Calculated properties

Within r2SCAN, AgMgGaTe3 [I-42d] is found to have a mean atomic volume of 31.7 Å³/atom.

hexagonal strontium gallate (SrGa₂O₄) [#182] was studied in r2SCAN+rVV10, where its mean atomic volume equals 14.8 Å³/atom. Measurements on SrGa2O4 (P21/c) find a volume of 14.42 Å³/atom (diffraction).

tetragonal Mg2 O4 V1 [#141] was studied in r2SCAN+U, where its mean atomic volume equals 10.3 Å³/atom.

Within r2SCAN+rVV10, tetragonal Ca1 Cl4 Rb2 [#139] is found to have a mean atomic volume of 32.6 Å³/atom.

trigonal Co1 Mn2 O3 [#164] was studied in r2SCAN+U, where its mean atomic volume equals 10.5 Å³/atom.

tetragonal Fe3 Ga1 Li4 O8 [#115] was studied in r2SCAN+U+rVV10, where its mean atomic volume equals 8.8 Å³/atom.

Within r2SCAN0, Sr23Ca8YO32 [P4/mmm] is found to have a mean atomic volume of 16.1 Å³/atom.

Within r2SCAN, triclinic H1 Ni2 O6 Te1 [#1] is found to have a mean atomic volume of 11.0 Å³/atom.

Within r2SCANh, BaSnO2 [P21/c] is found to have a mean atomic volume of 19.7 Å³/atom.

tetragonal Cu3 Ge1 S4 [#121] was studied in r2SCAN, where its mean atomic volume equals 18.0 Å³/atom. In the lab, Cu3 Ge1 S4 (C2/c) shows a volume of 28.57 Å³/atom (296 K, diffraction).

hexagonal Hg2 Tb1 [#191] was studied in r2SCAN+D4, where its mean atomic volume equals 23.5 Å³/atom.

Within r2SCAN, Np2Ir3Ga [P63/mmc] is found to have a mean atomic volume of 17.9 Å³/atom.

trigonal S1 Sb3 Te2 [#164] was studied in HSE06+D3, where its mean atomic volume equals 27.7 Å³/atom.

orthorhombic Cr1 La1 O1 S2 [#62] was studied in r2SCAN+rVV10, where its mean atomic volume equals 17.5 Å³/atom. As measured, it has a volume of 17.41 Å³/atom (diffraction).

tetragonal Mg1 N2 Nb1 [#141] was studied in r2SCAN, where its mean atomic volume equals 10.2 Å³/atom.

monoclinic Al3 Ge4 Sc2 Zn1 [#6] was studied in r2SCAN, where its mean atomic volume equals 19.0 Å³/atom.